DFT results

Formula, Symmetry, System, Method, Result, measured
Sc3InN4, No. 65, "point defect V_Sc^{0} (site 1 of 2), 32-atom host supercell", PBEsol, calculated widest gap near the Fermi level 0.841 eV; calculated gap between filled and empty levels 0.000 eV, -
In2GaAs3, No. 119, "point defect As_Ga^{0}, 30-atom host supercell", PBE, calculated widest gap near the Fermi level 0.475 eV; calculated gap between filled and empty levels 0.475 eV, -
Ge5Si7, No. 8, -, HSE06, calculated widest gap near the Fermi level 1.143 eV; calculated gap between filled and empty levels 1.143 eV, -
ZrSSe, No. 12, "point defect N_S, 25% N doping", PBEsol, calculated widest gap near the Fermi level 0.391 eV; calculated gap between filled and empty levels 0.000 eV, "undoped ZrSSe (alloy, P-3m1): band gap 1.32 eV (optical absorption)"
Ba3Hf2SnO9, P4/mmm, "N substituting for O (site 2 of 4), 5.56% N", PBE0, calculated widest gap near the Fermi level 2.526 eV; calculated gap between filled and empty levels 0.000 eV; net spin moment of the cell 1 μB; largest spin moment on one atom 0.658 μB, -
β-RuP4, P-1, "Ir substituting for Ru (site 1 of 2), 1 in 6", PBEsol, calculated widest gap near the Fermi level 0.953 eV; calculated gap between filled and empty levels 0.000 eV, "undoped RuP4 (h, triclinic, P-1): band gap 0.64 eV (powder, 400 to 550 K, thermal gap, twice the resistivity activation energy, resistivity vs temperature)"
GeSiO4, No. 9, "point defect Al_Si, 16.7% Al doping", r²SCAN, calculated widest gap near the Fermi level 4.417 eV; calculated gap between filled and empty levels 0.120 eV, -
Ba2F2BrCl, No. 99, "point defect V_F^{0}, 24-atom host supercell", HSE06@PBE, calculated widest gap near the Fermi level 4.630 eV; calculated gap between filled and empty levels 1.080 eV; net spin moment of the cell 1 μB; largest spin moment on one atom 0.029 μB, -